At the WC level, Sr3SnGe2F18 (Immm) (remark: doubtful: it includes the strain energy of another functional's geometry) shows a mixing energy relative to SrSnF₆ and SrGeF₆ in the Fm-3m structure of 3.729 meV atom⁻¹. At the GGA-PBEsol level, FeIrPt6 (I4/mmm) shows a volume of 14.5 Å³/atom. According to MACE-MPA-0 (machine-learned potential), CaZnGe (calcium zinc germanide) (P-6m2) (remark: without LO-TO splitting) has a highest Γ-point phonon frequency of 210 1/cm. According to r²SCAN, PtCu₄ intermetallic (I4/mmm) has an electronic DOS in a window of about ±0.2 eV centered on the Fermi energy of 0.311 states/eV per atom. At the r2SCAN0 level, spinel ZnGa2O4 (Fd-3m) shows a theoretical energy band gap of 5.48 eV. At the TASK level, the (110) surface of TiTa2 (I4/mmm) (13.9 Å film) shows a theoretical energy band gap of 0.00 eV. According to HSE12, Rh₃In intermetallic (Pmmn) has a theoretical energy band gap of 0.00 eV. At the LDA level, the (100) facet of MgCdZn₃Te₅ (magnesium cadmium zinc telluride) (Imm2) (4.4 Å film) shows an ionisation energy of 5.54 eV. According to r²SCAN, a Sb_Ru center in TiSi2-type Al₂Ru (1 in 8) has a substitutional energy of 6.19 eV. At the MS-B86bl level, Pd₅HgSe (palladium mercury selenide) (P4/mmm) shows an electronic DOS in a window of about ±0.4 eV centered on the Fermi energy of 0.357 states/eV per atom. At the HSE level, a v_Co⁰ center in TiIrCoAl intermetallic (P4mm) (32-atom cell) (remark: doubtful: the cells may be in different spin or electronic states, so their differences needn't come from the stated change) shows an electronic DOS in a window of about ±0.4 eV centered on the Fermi energy of 0.219 states/eV per atom and a total spin moment per cell of 5.423 Bohr magnetons. At the PET-MAD-S 1.6 (machine-learned potential) level, Nb₃Rh intermetallic (Fm-3m) shows a volume of 16.8 Å³/atom. In the lab, Nb3Rh (Pm-3n) shows a volume of 16.73 Å³/atom (diffraction).